Calculations on monoclinic NaPa$_2$TaO$_8$ in C2 with r2SCAN+rVV10 yield a volume per atom of 12.3 Å³/atom.

With r2SCAN meta-GGA, we obtain for rhombohedral Ca$_4$PH$_3$I$_2$ in R$\bar{3}$m an orientation-averaged dn/dp of 18.89 10⁻³ per GPa, a maximum stress-optic coefficient of 6.73 per TPa, a maximum acousto-optical figure of merit n⁶p²/(ρv³) for longitudinal sound waves of 10.24 10⁻¹⁵ s³/kg and a highest value of the Brillouin figure n⁷p²/(ρv) of 423.8 10⁻⁹ m² s/kg.

With DFT (PBEsol), we obtain for rhombohedral K$_2$Au$_3$TlSb$_2$ in R3m a volume per atom of 28.0 Å³/atom.

With r2SCAN meta-GGA, we obtain for CrB-type TaB a density of 14.18 g/cm^3, an energy relative to the most stable decomposition products of -69 meV atom⁻¹, a cohesive energy of 7.96 eV atom⁻¹ and a DOS at the Fermi level of 0.20 per eV per atom. In experiments on it, the density is 14.29 g/cm³ (CrB type, X-ray).

With r2SCAN meta-GGA, we obtain for orthorhombic TiAsTe in Immm an electrical resistivity at 300 K of 51.3 μΩ·cm.

With r2SCAN+rVV10, we obtain for orthorhombic K$_2$S$_5$ in P2$_1$2$_1$2$_1$ a formation enthalpy of -0.72 eV atom⁻¹. In the lab, K2S5 (P212121) shows a formation enthalpy of -469 kJ/mol (powder, 298.15 K, National Bureau of Standards selected value from evaluated thermochemical measurements).

With r2SCAN+rVV10, we obtain for orthorhombic CsSrI$_3$ in Pnma a magnetic moment of 0.00 μB/atom.

With HSE06 hybrid DFT, we obtain for orthorhombic PrScO$_3$ (remark: 4f levels left out) a calculated E$_g$^dir of 6.09 eV. Experiment gives PrScO3 (Pnma) a band gap of 4.74 eV.

Calculations on AlSbO4 in P2/c with a calculation of effective masses (r2SCAN on HSE06's structure, without spin-orbit coupling) yield an average hole effective mass of 2.93 m_e, an electron DOS mass of 0.34 m_e, a smallest principal value of the conduction-band effective mass tensor of 0.32 m_e, a heaviest principal electron mass of 0.39 m_e, an energy separation to the next conduction band at the CBM of 2.81 eV and a hole DOS mass of 7.12 m_e.

With BSE on r2SCAN, we obtain for monoclinic SiBPF$_{10}$ in Cm (element: P) a BSE depth of the lowest-energy P K-edge XAS peak below the CBM of 7.0 eV and a P K-edge linear dichroism of 1.925 Mb.

Calculations on tetragonal ThNCl in P4/nmm with HSE06 hybrid DFT yield a calculated bandgap energy of 3.54 eV. In the lab, it shows a band gap of 3.79 eV (UV-vis diffuse reflectance).

Calculations on cubic In$_3$Te in Pm$\bar{3}$m with r2SCAN+rVV10 yield a formation enthalpy of -0.07 eV atom⁻¹.